Computed values

Calculations on monoclinic AlIn3N8Sc4 (space group #6) with DFT-LDA (remark: doubtful) yield an electron band mass of 0.39 m0.

With DFT (PBEsol), we obtain for rhombohedral Co2FP (space group #166) a density of states within about 0.2 eV of the Fermi energy of 0.714 states/eV per atom and a ⟨v_F⟩ of 2.623 10⁵ m/s.

With DFT (PBEsol), we obtain for Ruddlesden-Popper Ba2O4Zr a calculated density of 6.128 g/cm3, an average nearest-neighbor distance ⟨d_NN⟩ of 2.246 Å, a unit-cell edge length a of 4.170 Å and a c lattice constant of 13.40 Å. Experiment gives it a = 4.205, c = 13.587 Å (diffraction).

Calculations on trigonal PbSSeZn (space group #156) with PBE+D3(BJ) yield a theoretical direct gap E_g,dir of 0.324 eV.

With r2SCAN+D3(BJ), we obtain for In6Ga2Te3Se5 (space group Pm) (-1% biaxial strain in the (001) plane) an E(ε) − E(0) of 1.688 meV atom⁻¹ and a mean biaxial stress (tension positive) of -0.850 GPa.

With DFT (r2SCAN), we obtain for monoclinic AlIn2N4Sc (space group #8) (+1% axial strain in the [100] direction) a unit-cell edge length a of 12.59 Å, a b of 3.404 Å, a c lattice constant of 5.922 Å, a calculated density of 5.310 g/cm3, an average nearest-neighbor distance ⟨d_NN⟩ of 2.014 Å and a minimum first-shell distance around Sc of 2.054 Å.

Calculations on monoclinic HfN4Si2 (space group #6) (keeping the GeSi2N4 lattice) with DFT (PBE) yield a theoretical direct gap E_g,dir of 2.334 eV.

Calculations on Ba2Sc2CoO6 (space group Fmmm) with PBE+U yield a unit-cell edge length a of 5.619 Å, a b of 5.666 Å and a c lattice constant of 22.27 Å.

Calculations on cubic O3PbTi (space group #221) (keeping the PbZrO3 lattice) with GW (G0W0 from PBE) yield a theoretical direct gap E_g,dir of 2.716 eV.

With Stillinger-Weber (force field), we obtain for a sheet of Mo2SSe3 (+2% uniaxial strain in its plane, at right angles to a shortest lattice vector) an E(ε) − E(0) of 3.748 meV atom⁻¹ and a σ_2D (uniaxial, tensile positive) of 1.938 N/m.

With DFT (r2SCAN), we obtain for fluorite-type CoSi2 (space group Fm-3m) (+3% uniaxial strain along [111]) a mean atomic volume of 12.7 Å3/atom. Experiment gives unstrained CoSi2 (Fm-3m) a volume of 12.87 Å³/atom (diffraction).

Calculations on tetragonal La3N3O4Si2 (space group #119) with DFT (r2SCAN) yield a formation enthalpy of -2.42 eV/atom.

Calculations on tetragonal MgO6Zn5 (space group #115) (ε = +1.5% along [100], all other strain components zero) with PBE0@PBE yield a theoretical direct gap E_g,dir of 3.327 eV.

With PET-OMat-S (machine-learned potential), we obtain for orthorhombic GePdRuSi (space group #31) a mean atomic volume of 14.9 Å3/atom.

Calculations on orthorhombic HgMn4Pt (space group #26) with DFT (PBE) yield a unit-cell edge length a of 3.980 Å, a b of 8.283 Å and a c lattice constant of 5.549 Å.

Calculations on TiMo2Si2C5 (space group R3m) with SevenNet-0 (machine-learned potential) yield a bulk modulus of 220 GPa.